DFT results

As measured, Ta3N5 (orthorhombic, Cmcm) has an ionisation energy of 6.2 eV (nanostructure, UPS). Within DFT (r2SCAN), the (001) face of Ta3N5 (Cmcm) (10.3 Å film) is found to have an ionization energy of 4.97 eV. Measurements on AlN (P63mc) find a volume of 10.43 Å³/atom (diffraction). AlN (Fm-3m) was studied in DFT-PBE, where its volume equals 8.4 Å³ per atom. When SiO2 (quartz, P3121) is measured, the mean surface energy is 0.78 J/m² (powder). Within PBE+D3(BJ), the (0001) face of quartz (SiO2) (P3221) (16.3 Å film) (remark: doubtful: it includes the strain energy of another functional's geometry) is found to have a surface energy of 2.42 J/m². A Sc atom occupying a Zr lattice site in ZrN (I4/mmm) (under +3% of biaxial strain in the (001) plane, 1 in 16) was studied in SevenNet-0 (machine-learned potential), where its substitution energy equals -0.70 eV.